- K3Sr16Sm5Sb2S22 (Cm): DFT-HSE06 (remark: 4f levels left out) theoretical band gap 1.75 eV
- Ag3SbS4 (C2): DD-RSH-CAM with spin-orbit coupling theoretical band gap 1.64 eV
- SrHgS2 (Pnma): DFT-HSE06 theoretical band gap 3.11 eV
- ordered In0.5Ga0.5N (P-4m2): DFT-HSE06 theoretical band gap 1.20 eV; vs expt.: In0.5Ga0.5N (alloy, wurtzite, P63mc): band gap = 1.75 eV (film, 295 K, optical absorption)
- Cu2ZnGeTeS3 (Cm): DFT-HSE06 theoretical band gap 1.17 eV
- magnesium titanium ruthenium oxide Mg15Ti16RuO48 (P1): G0W0 with spin-orbit coupling theoretical band gap 2.25 eV
- magnesium cadmium beryllium sulfide MgCdBe2S4 (Pc): DFT-HSE06 theoretical band gap 4.08 eV
- SrZrO3 (R-3): DFT-HSE06 theoretical band gap 6.33 eV
- sodium lithium tin oxide NaLiSn3O7 (P-1): G0W0 with spin-orbit coupling theoretical band gap 4.80 eV
- Pb2Bi2Cu2O4TeSe (Pmma): DFT-HSE06 theoretical band gap 0.65 eV
- cesium rubidium tin iodide CsRbSn2I6 (Pmc21): r2SCAN+rVV10 theoretical band gap 1.00 eV; vs expt.: Cs0.5Rb0.5SnI3 (alloy, Pnma): band gap = 1.5 eV (film, photoluminescence peak)
- Sr3AsBr3 (Pm-3m): DFT-HSE06 theoretical band gap 2.29 eV
- Cu16Zn8InSn7HTe7Se24 (Cm): HSEsol theoretical band gap 0.72 eV
- ordered BaGe0.5Si1.5 (Pnma): DFT-HSE06 theoretical band gap 1.24 eV
- Ga3AsP2 (Cmc21): HSE06+D3 theoretical band gap 2.00 eV
- Hf12Ti35Be (Amm2): DFT-r2SCAN theoretical band gap 0.00 eV